According to PET-OMat-S (machine-learned potential), Fe9Co5Ni2 (P4/mmm) (-1.2% uniaxial strain along [100]) has a volume of 11.5 Å³/atom.
When WN (P-6m2) is measured, the volume is 10.23 Å³/atom (diffraction). At the DFT (PBEsol) level, delta-tungsten mononitride (P-6m2) shows a volume of 10.1 Å³/atom.
At the DFT (PBE) level, Dy2Co3NiGe4 (P-4m2) shows a volume of 15.9 Å³/atom.
According to DFT (PBEsol), GeZr4O10 (I4/mmm) has a volume of 10.6 Å³/atom.
Experiment gives unstrained Ge (Fd-3m) a volume of 22.64 Å³/atom (298 K, diffraction). At the Tersoff (force field) level, hexagonal-diamond germanium (P63/mmc) (-0.75% biaxial strain in the (0001) plane) shows a volume of 22.4 Å³/atom.
According to SevenNet-0 (machine-learned potential), V2TaMoO8 (Cmmm) has a volume of 11.3 Å³/atom.
According to r2SCAN meta-GGA, NiCo3Si8 (R-3m) (at 4 GPa) has a volume of 12.3 Å³/atom.
According to DFT (PBE), CaZrSb2 (R-3m) has a volume of 28.3 Å³/atom.